formula, symmetry, functional, refractive index in HSE06, birefringence in HSE06, lab value
PtPdS2, Pmmm, "HSE06, on the structure from r2SCAN, of the electrons alone, at long wavelengths", 3.316, 0.779, -
BeAl2O4, R32, "HSE06, on the structure from r2SCAN, of the electrons alone", 1.488, 0.036, "BeAl2O4 (chrysoberyl, Pnma): refractive index 1.748 (natural mineral), size of the birefringence 0.009 (single crystal, approximate)"
MgGa2Te4, I-4, "HSE06, on the structure from r2SCAN+rVV10, of the electrons alone, at long wavelengths", 2.724, 0.067, -
CsClF, I4/mmm, "HSE06, on the structure from r2SCAN, of the electrons alone, at long wavelengths", 1.588, 0.348, -
HfZnF6, Fm-3m, "HSE06, on the structure from r2SCAN, of the electrons alone, at long wavelengths", 1.413, 0.000, -
TlNa3F6, R3, "HSE06, on the structure from r2SCAN, of the electrons alone, at long wavelengths", 1.417, 0.008, -
Sr3O5, C2/m, "HSE06, on the structure from r2SCAN, of the electrons alone, at long wavelengths", 1.761, 0.081, -
ordered K0.5Na0.5AlSiO4, P1, "HSE06, on the structure from r2SCAN, of the electrons alone, at long wavelengths", 1.523, 0.009, -
thallium fluorosilicate, Fm-3m, "HSE06, on the structure from r2SCAN, of the electrons alone, at long wavelengths", 1.570, 0.000, "refractive index 1.546 (powder, at 589 nm, grain immersion in white light)"
Bi8GaB23S48, P1, "HSE06, on the structure from r2SCAN+rVV10, of the electrons alone, at long wavelengths", 2.274, 0.451, -
Sr2Re3O12Cl, P-1, "HSE06, on the structure from r2SCAN, of the electrons alone, at long wavelengths", 1.600, 0.042, -
rock-salt lithium fluoride, -, "HSE06, on the structure from r2SCAN, of the electrons alone, at long wavelengths", 1.402, 0.000, refractive index 1.39 (at 580 nm)
cubic perovskite barium lithium fluoride, -, "HSE06, on the structure from r2SCAN, of the electrons alone, at long wavelengths", 1.561, 0.000, "refractive index 1.544 (powder, at 589 nm, grain immersion)"
VLiCs2O4, Cmc2_1, "HSE06, on the structure from r2SCAN+rVV10, of the electrons alone, at long wavelengths", 1.709, 0.017, -
PtLi2N2, P-3m1, "HSE06, on the structure from r2SCAN+rVV10, of the electrons alone", 2.958, 1.020, -
Re5Mo6Cs9O40, P1, "HSE06, on the structure from r2SCAN, of the electrons alone, at long wavelengths", 1.628, 0.054, -